First-principles data

## orthorhombic Mn2AlO2F3 (#62)
r²SCAN+U results
theoretical band gap: 3.25 eV

## orthorhombic BaNiH4 (#63)
r2SCAN results
theoretical band gap: 0.00 eV

## LiZn3PN4 (P-43m)
r2SCAN results
rigidity modulus: 98 GPa
Young's modulus (Y): 250 GPa

## triclinic SrIn2WTe6 (#2)
r2SCAN results
volume: 41.7 Å3/atom

## rhombohedral RbSiB3 (#166)
r2SCAN results
ρ_calc: 3.51 g/cm³
cohesive energy: 4.80 eV/atom

## cubic CaIn(211) slab (#221)
r2SCAN results
electron work function: 3.29 eV

## monoclinic V2OS3 (#12)
r²SCAN+rVV10 results
formation energy from the elements: -1.38 eV/atom

## Mn3Al (P63/mmc), (10-13) surface
r2SCAN results
electron work function: 4.26 eV

## K2VMnH6 (Fm-3m)
r2SCAN results
maximum atomic magnetic moment μ_max: 3.82 μ_B
magnetic polarization J: 0.77 T
energy by which FM order is favored over the best competing order: 24 meV per magnetic atom

## tetragonal HfTiWAu (#129)
r2SCAN results
bulk modulus B: 179 GPa

## Co7Pd2B (Cmcm)
r2SCAN results
maximum atomic magnetic moment μ_max: 2.06 μ_B
magnetic polarization J: 1.36 T
Fermi-level spin polarization magnitude: 39 %
energy by which FM order is favored over the best competing order: 36 meV per magnetic atom

## columbite-type NiV2O6 (Pbcn)
r²SCAN+U results
formation energy from the elements: -2.10 eV/atom

## Mn3Ge2Sb8 (R-3)
r2SCAN results
formation energy from the elements: -0.01 eV/atom

## Cs4(CN)Br3 (R3m)
HSE06 results
theoretical band gap: 5.78 eV

## LiTi9Co2C9 (P4/mmm), double counting: fixed, bands: pbesol, kelvin: 600
PBEsol+DMFT at 600 K with a fixed double counting results
share of the density of states projected onto magnetic ions at the poorer gap edge in dynamical mean-field theory (0 if there is no gap or a wide band sets it): 0.00 %

## orthorhombic AgTiNbO5 (#62)
r2SCAN results
volume: 13.4 Å3/atom

## BaTiS3 (Pnma)
r²SCANh results
theoretical band gap: 0.90 eV
measured: BaTiS3 (hexagonal room-temperature phase, P63cm): band gap = 0.3 eV (300 K, scanning tunnelling spectroscopy)

## rhombohedral NbRh3Bi12 (#148)
r2SCAN results
ρ_calc: 10.18 g/cm³
energy relative to competing phases: 118 meV/atom
cohesive energy: 3.16 eV/atom
D(EF): 0.44 per eV per atom

## Sn3Si3Bi (P-3m1)
r2SCAN results
volume: 27.6 Å3/atom

## cubic VO (#221), double counting: following, bands: r2scan, kelvin: 600
r²SCAN+DMFT at 600 K results
share of the density of states projected onto magnetic ions at the poorer gap edge in dynamical mean-field theory (0 if there is no gap or a wide band sets it): 0.00 %

## hexagonal ScNbFe3Ge (#186)
r2SCAN results
remark: the magnetic order is undecided
maximum atomic magnetic moment μ_max: 2.39 μ_B
magnetic polarization J: 0.00 T
Fermi-level spin polarization magnitude: 0.00 %

## trigonal Pt3C (#147)
r2SCAN results
remark: the magnetic order is undecided
total magnetic moment per atom: 0.17 μB/atom

## triclinic Na9Tl3NiCo7W6O32 (#1)
r²SCAN+U results
volume: 14.2 Å3/atom

## hexagonal WNi3P4 (#187)
r²SCAN+rVV10 results
formation energy from the elements: -0.47 eV/atom